First-principles data

According to DFT (r2SCAN), InAl6P7 [R3m] (-1% uniaxial strain along [11-20]) has a mean atomic volume of 21.1 Å^3/atom.
At the DFT (PBEsol) level, TaCu6Al5 [Cmmm] (+0.8% biaxial strain in the (001) plane) shows a mean atomic volume of 13.4 Å^3/atom.
At the DFT (r2SCAN) level, Y3PdLi2 [P4/mmm] shows a mean atomic volume of 24.2 Å^3/atom.
According to PET-MAD-S 1.6 (machine-learned potential), ZrAg3 [P4/nmm] has a mean atomic volume of 18.9 Å^3/atom.
At the PET-MAD-S 1.6 (machine-learned potential) level, Na5H4F [R-3m] (+1% biaxial strain in the (0001) plane) shows a mean atomic volume of 13.4 Å^3/atom.
In experiments on Y2S3 (P21/m), the volume is 23.57 Å³/atom (293 K, diffraction). At the DFT (r2SCAN) level, Y2S3 [Fddd] shows a mean atomic volume of 26.0 Å^3/atom.
At the PET-OMAD-S+D3(BJ) (machine-learned potential) level, ZrClI3 [P63mc] shows a mean atomic volume of 38.4 Å^3/atom.
In the lab, Pb (Fm-3m) shows a volume of 30.33 Å³/atom (diffraction). At the DFT (LDA) level, Pb [Im-3m] shows a mean atomic volume of 28.9 Å^3/atom.